Calculated properties

optPBE-vdW predicts that ordered Sn0.5Ge0.5 in P-6m2, No. 187 (-1% [0001] uniaxial strain) has an average DOS within approximately ±0.2 eV of the Fermi level of 0.055 states/eV per atom, a strain energy of 1.011 meV atom⁻¹ and a uniaxial stress σ (positive in tension) of -1.005 GPa. r2SCAN predicts that ordered In0.375Al0.625P0.75As0.25 in R3m, No. 160 has an E_form of -0.55 eV per atom. MACE-MPA-0 (machine-learned potential) predicts that CsAuZnTe2 in Cmme, No. 67 has an E_form of -0.64 eV per atom. MACE-MPA-0 (machine-learned potential) predicts that SrCaPt3Zn in R3m, No. 160 (remark: without LO-TO splitting) has a highest-frequency Γ mode without LO–TO splitting of 201 cm⁻¹. Experimentally, AgAlTe2 (I-42d) has a band gap of 2.35 eV. HSE06 predicts that silver aluminum ditelluride in R-3m, No. 166 has a calculated lowest direct bandgap of 1.516 eV. HSE06 gives Ru3Al2Si in Cmmm a softest optical mode frequency at q = 0 (negative if unstable) of 123.4 cm⁻¹. PET-OMAD-S (machine-learned potential) gives ordered PtSi0.25Ge0.75 in Cm, No. 8 a bulk modulus K of 144 GPa. LDA gives HfNb2WO10 in P4mm, No. 99 an electron effective mass m* of 0.85 m0. PET-OMat-S (machine-learned potential) predicts that SrPtGa2 in R-3m, No. 166 has a softest optical mode frequency at q = 0 (negative if unstable) of 56.03 cm⁻¹. TASK predicts that MgAgCl3 in P-31m, No. 162 has a calculated band gap Eg of 4.81 eV. HSE06 gives Cu6InSn in P-6m2 an average volume per atom of 14.3 Å³ per atom. N12 gives Rb3OI in Pm-3m an E_form of -1.10 eV per atom.